Calculated properties

PrOS (#64), gap: HSE06, wavelength: 589, thickness: 500 | r2SCAN with independent particles and HSE06's gap, where absorption reaches 1 per μm (remark: by direct transitions alone, 0.73 eV above the indirect gap) | optical absorption edge taken at α = 1 μm⁻¹: 3.14 eV
Hg4SeS3 (C2) | DFT-r2SCAN | magnetic moment per atom: 0.00 Bohr magnetons per atom
(10-14)-oriented Sc2AsS surface (#166) | DFT-r2SCAN | vacuum work function: 3.25 eV
MnZr7(P2O7)8 (#2) | PBE0 (remark: the magnetic order is undecided) | highest magnetic moment on any atom: 2.52 μ_B | magnetisation μ0M: 0.03 T
K2P2S6 (#71) | DFT-r2SCAN | magnetic moment per atom: 0.00 Bohr magnetons per atom
Pd7SnSb2 (P21/m) | DFT-r2SCAN | enthalpy of formation: -0.42 eV atom⁻¹
CdIn2GeN4 (#121) | the study of doping limits (r2SCAN, against HSE06's band edges) | depth of the n-type pinning level below the bottom of the conduction band: -1.82 eV | EF − EV at the p-type doping limit: 2.04 eV
Y5Al2Te2 (#64) | r2SCAN+rVV10 | particle elongation (Gibbs–Wulff construction): 1 | equilibrium crystal shape (ECS) flatness: 1.707 | Wulff area ratio A_{hkl}/A_total for the dominant form: 43 % | mean specific surface energy of the Wulff polyhedron: 0.93 J/m2 | formation energy E_f of 5 nm NPs: -0.757 eV atom⁻¹ | Wadell sphericity of the Wulff polyhedron: 0.88
Fe5Zn3 (#65) | DFT-r2SCAN | mean specific surface energy of the Wulff polyhedron: 1.895 J/m2 | Wulff area ratio A_{hkl}/A_total for the dominant form: 36 % | equilibrium crystal shape (ECS) flatness: 1.02 | particle elongation (Gibbs–Wulff construction): 1.02 | Wadell sphericity of the Wulff polyhedron: 0.95 | formation energy E_f of 5 nm NPs: 0.187 eV atom⁻¹
YAlGeO5 (Pbam) | DFT-r2SCAN | magnetic moment per atom: 0.00 Bohr magnetons per atom
AlB2-type ThAl2 | DFT-r2SCAN | enthalpy of formation: -0.50 eV atom⁻¹; vs experiment: formation enthalpy -140 kJ/mol (298 K, direct synthesis calorimetry)
Li6Er(BO3)3 (#14) | DFT-r2SCAN | density ρ: 3.47 g/cm^3 | decomposition energy (negative if stable): 2 meV per atom